Calculated properties

wurtzite BN by BLYP → cell volume per atom 6 Å^3/atom; vs experiment: BN (F-43m): volume = 5.91 Å³/atom (diffraction)
AlB₃PAs₃ (Pm) by HSE06 hybrid DFT (remark: without LO-TO splitting) → highest phonon wavenumber at q = 0 (without LO–TO splitting) 698 1/cm
mercury zinc telluride (HgZn₃Te₄) (Pmm2) by HSE06 hybrid DFT → enthalpy of formation -0.5 eV atom⁻¹
Ga₄B₃As₇ (R3m) by MS1 (remark: doubtful: it includes the strain energy of another functional's geometry) → enthalpy of formation 0.0 eV atom⁻¹
Sr-La-Cu-In compound SrLaCuIn (F-43m) by HSE06 hybrid DFT (remark: doubtful: it includes the strain energy of another functional's geometry) → enthalpy of formation -0.3 eV atom⁻¹
Zn₂CdMgBa₂Se₆ (C2/m) by DD-RSH-CAM → theoretical band gap Eg 3.3 eV
Ga₂InTeSe₂ (P3m1) by r2SCAN+D3(BJ) (remark: without LO-TO splitting) → highest phonon wavenumber at q = 0 (without LO–TO splitting) 293 1/cm
vanadium titanium tin carbide (VTiSn₂C₄) (P3m1), lattice fixed to that of HfTiSn₂C₄ by DFT (PBEsol) → theoretical band gap Eg 0.0 eV
chalcopyrite BeSiN2 (I-42d) by r2SCANh → theoretical direct gap Eg,dir 4.931 eV
Zr2PdAl3 (R-3m) by DFT (PBEsol) → bulk modulus B0 135 GPa
MgPb2SSe2 (Cmc21) by PET-MAD-S 1.6 (machine-learned potential) → enthalpy of formation -0.9 eV atom⁻¹
rubidium nitride (RbN₃) (R-3m) by DFT (PBEsol) → low-frequency dielectric constant 5
CuInO2 (R-3m), on the lattice of CuTlO2 by HISS (remark: without LO-TO splitting) → highest phonon wavenumber at q = 0 (without LO–TO splitting) 638 1/cm; vs experiment: unstrained CuInO2 (3-layer polytype, R-3m): highest zone-centre phonon = 678 cm⁻¹ (powder, Raman)
HfLuNO₂ (I2₁2₁2₁) by r2SCAN meta-GGA → harmonic mean of the directional hole effective masses 0.969 m_0
VRuAgAu (Pmmm) by DFT-LDA (remark: doubtful: it includes the strain energy of another functional's geometry) → enthalpy of formation 0.2 eV atom⁻¹
Ga3AlNP3 (Pmm2) by DFT (PBEsol) → longitudinal acoustic velocity (polycrystalline average) 6.564 km s⁻¹, transverse elastic wave velocity in the polycrystal 3.704 km s⁻¹, θD from elastic constants 470.7 K
Rb2SrSnS4 (I-42m) by DFT (PBEsol) (remark: doubtful) → harmonic mean of the directional hole effective masses 0.832 m_0
barium titanium oxide (BaTiO₃) (R-3) by DFT (PBEsol) → theoretical band gap Eg 3.6 eV; vs experiment: BaTiO3 (P4mm): band gap = 3.05 eV (approximate value)
tin scandium telluride (SnSc₂Te₄) (R-3m) by HSE06 hybrid DFT → theoretical direct gap Eg,dir 1.267 eV
Hf-Rh-Ir-Sn compound HfRhIrSn (F-43m) by r2SCAN meta-GGA → D(E) averaged from about 0.2 eV below to about 0.2 eV above EF 0.727 states/eV per atom, Fermi-surface average of vF 3.736 10⁵ m/s, direction-averaged Drude plasma frequency 4.159 eV, orientationally averaged ρλ figure of merit 11.87 10⁻¹⁶ Ω m²
strontium indium oxide (Sr₃InO) (Pm-3m), (001) biaxial strain, ε = +1% by DFT (PBEsol) → theoretical band gap Eg 0.0 eV
wolframite-type NiMoO4 (P2/c), -1.2% uniaxial strain along [100] by DFT (PBEsol) (remark: not the ground state) → net spin moment 0.3 μ_B/atom
Au₂Li₆IBr₃ (C2) by r2SCAN+D4 → theoretical band gap Eg 2.6 eV
BaCoIrO6 (P312) by DFT (PBEsol) → bulk modulus B0 100 GPa